Calculated properties

According to DFT-PBEsol, PdBa$_2$O$_3$ (Immm) has a cell volume per atom of 17 Å³ per atom. Experimentally, it has a volume of 17.39 Å³/atom (diffraction).

According to DFT (r2SCAN), Ag2CdGeSe3Te (Amm2) has a cell volume per atom of 28 Å³ per atom.

At the SOGGA level, A15 PdV$_3$ shows a cell volume per atom of 13 Å³ per atom. When it is measured, the volume is 14.07 Å³/atom (diffraction).

According to DFT (r2SCAN), Cr$_2$WTa (Fm$\bar{3}$m) has a cell volume per atom of 14 Å³ per atom.